DFT results

VTiCN (R3m) by r2SCAN+rVV10 → DOS within ~0.2 eV of E$_F$ 0.408 states/eV per atom, Fermi-surface average of v$_F$ 4.385 10⁵ m/s, ħω_p (directional average) 5.089 eV, bare in-plane plasma frequency ω$_p$,ab 5.526 eV, ħω_p,c 4.079 eV, directionally averaged resistivity–mean free path product 9.462 10⁻¹⁶ Ω m²
ZrCu$_2$Ga (Fm$\bar{3}$m) by DFT-r2SCAN → DOS within ~0.2 eV of E$_F$ 0.278 states/eV per atom, Fermi-surface average of v$_F$ 7.955 10⁵ m/s, ħω_p (directional average) 5.547 eV, directionally averaged resistivity–mean free path product 12.39 10⁻¹⁶ Ω m²
TiTaNbIr (F$\bar{4}$3m) by r2SCAN+SOC → DOS within ~0.2 eV of E$_F$ 0.737 states/eV per atom, Fermi-surface average of v$_F$ 3.591 10⁵ m/s
V$_3$Mo$_2$ (R$\bar{3}$m) by r2SCAN+SOC → DOS within ~0.2 eV of E$_F$ 0.816 states/eV per atom
Pt$_2$B (P6$_3$/mmc), biaxially strained by +1.5% in the (0001) plane by OFR2 → DOS within ~0.2 eV of E$_F$ 0.558 states/eV per atom, E$_{strained}$ − E$_{unstrained}$ 5.147 meV/atom, average in-plane stress (σ$_{xx}$ + σ$_{yy}$)/2 (tensile > 0) 4.529 GPa
ZrAg$_2$In$_4$ (P4/mmm) by OFR2 → DOS within ~0.2 eV of E$_F$ 0.309 states/eV per atom
GaAlNAs (P222$_1$), biaxially strained by -1% in the (010) plane by OFR2 (remark: doubtful: the average over energy may be far from the value at the Fermi level itself, and can even change the other way) → DOS within ~0.2 eV of E$_F$ 0.167 states/eV per atom
Zr3SSeTe4 (P3m1), ε_biax = -2% in the (0001) plane by DFT-PBEsol → DOS within ~0.2 eV of E$_F$ 0.269 states/eV per atom
D022 TaAl3 (I4/mmm), -0.5% biaxial strain in the (100) plane by rSCAN → DOS within ~0.2 eV of E$_F$ 0.147 states/eV per atom
MgSc$_2$Sn (P4/mmm) by OFR2 → DOS within ~0.2 eV of E$_F$ 1.030 states/eV per atom, Fermi-surface average of v$_F$ 2.702 10⁵ m/s
Co$_2$FeAl (P4/mmm) by DFT-HSE06 → DOS within ~0.2 eV of E$_F$ 0.221 states/eV per atom, spin polarization near the Fermi level -0.61 %, Hill-averaged shear modulus G$_H$ 115.2 GPa, Hill Young's modulus E$_H$ 273.4 GPa, C11 315.2 GPa, C12 26.93 GPa
Nb$_3$Ru$_2$Mo$_4$ (P$\bar{3}$m1) by WC (remark: doubtful) → DOS within ~0.2 eV of E$_F$ 0.994 states/eV per atom
LuNbSi (P4/nmm), lattice parameters set to YNbSi values by DFT-PBEsol → DOS within ~0.2 eV of E$_F$ 0.982 states/eV per atom
AlNi$_2$ (I4/mmm) by DFT (LDA) → DOS within ~0.2 eV of E$_F$ 0.628 states/eV per atom, Fermi-surface average of v$_F$ 3.845 10⁵ m/s
SrPdCd$_4$ (P$\bar{6}$m2) by SCAN+rVV10 → DOS within ~0.2 eV of E$_F$ 0.492 states/eV per atom
fct CoPt, uniaxial strain ∥ [110]: -1.2% by LAK → DOS within ~0.2 eV of E$_F$ 0.766 states/eV per atom, Fermi-surface average of v$_F$ 4.582 10⁵ m/s, spin polarization near the Fermi level -64.08 %, highest spin moment of any atom 2.293 Bohr magnetons, E$_{strained}$ − E$_{unstrained}$ -1.105 meV/atom, axial stress under uniaxial loading (tensile positive) 0.452 GPa; vs experimental value: CoPt (P4/mmm): ordered moment = 1.7 μB (for Co, on a powder)
Mg2Y (I4/mmm) by DFT-HSE06 → DOS within ~0.2 eV of E$_F$ 0.597 states/eV per atom, Fermi-surface average of v$_F$ 6.129 10⁵ m/s, Hill-averaged shear modulus G$_H$ 23.56 GPa, Hill Young's modulus E$_H$ 59.00 GPa, C11 64.97 GPa, C12 17.45 GPa
Nb$_2$WMo (F$\bar{4}$3m) by DFT-r2SCAN → DOS within ~0.2 eV of E$_F$ 0.632 states/eV per atom, Fermi-surface average of v$_F$ 7.545 10⁵ m/s
ZrNbAlC (P$\bar{3}$m1) by BEEF-vdW → DOS within ~0.2 eV of E$_F$ 0.347 states/eV per atom
Fe2InB2 (Cmmm), on the lattice of Fe2AlB2 by r2SCAN+SOC → DOS within ~0.2 eV of E$_F$ 0.201 states/eV per atom, highest spin moment of any atom 1.522 Bohr magnetons, maximum absolute local orbital moment 0.012 Bohr magnetons
ZnRh$_2$In (Fm$\bar{3}$m), lattice parameters set to FeRh$_2$In values by DFT-r2SCAN → DOS within ~0.2 eV of E$_F$ 0.310 states/eV per atom, Fermi-surface average of v$_F$ 7.007 10⁵ m/s
Pt$_2$CuGa (Fm$\bar{3}$m) by BEEF-vdW → DOS within ~0.2 eV of E$_F$ 0.479 states/eV per atom, Fermi-surface average of v$_F$ 6.390 10⁵ m/s
K (Im-3m), -2% biaxial strain in the (001) plane by HISS → DOS within ~0.2 eV of E$_F$ 0.666 states/eV per atom, Fermi-surface average of v$_F$ 9.435 10⁵ m/s
CaPtAgGe$_2$ (I$\bar{4}$m2) by DFT-r2SCAN → DOS within ~0.2 eV of E$_F$ 0.439 states/eV per atom, Hill-averaged shear modulus G$_H$ 29.50 GPa, Hill Young's modulus E$_H$ 80.04 GPa, isotropic Poisson ratio (VRH) 0.357, longitudinal sound velocity v$_l$ (polycrystalline) 3.994 km/s, S-wave velocity of the polycrystalline material 1.884 km/s